First-principles data

formula	symmetry	system	functional	result	experiment
HfNbCN	R3m	-	r²SCAN	lattice parameter a 3.183 angstrom; unit-cell parameter c 15.69 angstrom	-
Mo2Ta2S7Se	P3m1	Cl_S defect (site 7 of 7), 1 in 21	PBE+D3(BJ)	lattice parameter a 3.237 angstrom; unit-cell parameter c 24.25 angstrom; mean dopant-site bond length (CN = 3) 2.513 angstrom; relative change in mean atomic volume -0.035 %	-
ZrHfO4	I-4m2	-	GGA-PBE	lattice parameter a 4.026 angstrom; unit-cell parameter c 10.67 angstrom; volumetric mass density 6.409 g/cm3; mean nearest-neighbour (NN) spacing 2.078 angstrom; closest atom–atom distance 2.076 angstrom	-
Pb5SnS4Se2	P1	-	GGA-PBEsol	lattice parameter a 4.201 angstrom; b lattice parameter 8.404 angstrom; unit-cell parameter c 9.395 angstrom	-
Ba2TiTaO6	Cmmm	-	GGA-PBEsol	lattice parameter a 8.065 angstrom; b lattice parameter 8.070 angstrom; unit-cell parameter c 4.035 angstrom	-
ditantalum silicide	I4/mcm	Nb_Ta defect, 1 in 16	r²SCAN	lattice parameter a 6.173 angstrom; unit-cell parameter c 5.057 angstrom; mean dopant-site bond length (CN = 15) 3.020 angstrom; relative change in mean atomic volume 0.089 %	-
Fe6PtNi	Fm-3m	-	GGA-PBE	lattice parameter a 7.345 angstrom	-
AuInSn2	P4mm	Ag_Au defect, 12.5% Ag	GGA-PBEsol	lattice parameter a 3.303 angstrom; unit-cell parameter c 8.544 angstrom; mean dopant-site bond length (CN = 8) 3.025 angstrom; relative change in mean atomic volume 0.061 %	-
ZrPtSi	F-43m	-	GGA-PBE	lattice parameter a 6.131 angstrom; volumetric mass density 9.063 g/cm3; mean nearest-neighbour (NN) spacing 2.655 angstrom; closest atom–atom distance 2.655 angstrom	-
CaMgNi4	F-43m	-	GGA-PBEsol	lattice parameter a 6.906 angstrom	-
zinc oxide	-	N_O defect, 1 in 18	GGA-PBE	lattice parameter a 3.273 angstrom; unit-cell parameter c 5.309 angstrom; mean dopant-site bond length (CN = 4) 1.955 angstrom; relative change in mean atomic volume -0.095 %	-
SnSi3O8	Cmmm	Sb_Si defect (site 2 of 2), 1 in 6	GGA-PBEsol	lattice parameter a 6.239 angstrom; b lattice parameter 6.445 angstrom; unit-cell parameter c 5.792 angstrom; mean dopant-site bond length (CN = 6) 2.070 angstrom; relative change in mean atomic volume 9.270 %	-
half-Heusler titanium cobalt antimonide	-	Pb_Sb defect, 1 in 8	GGA-PBEsol	lattice parameter a 5.835 angstrom; mean dopant-site bond length (CN = 4) 2.583 angstrom; relative change in mean atomic volume 0.941 %	-
Sc2O3	R-3c	-	GGA-PBE	lattice parameter a 5.372 angstrom; unit-cell parameter c 14.36 angstrom; volumetric mass density 3.830 g/cm3; mean nearest-neighbour (NN) spacing 2.079 angstrom; avg. distance from Sc to its 6 NNs 2.147 angstrom	Sc2O3 (cubic, Ia-3): density 3.86 g/cm³ (293 K)
In	Im-3m	-	GGA-PBE	lattice parameter a 3.818 angstrom	-
Heusler LiIrGa2	-	-	r²SCAN	lattice parameter a 6.029 angstrom	a = 6.004 Å (diffraction)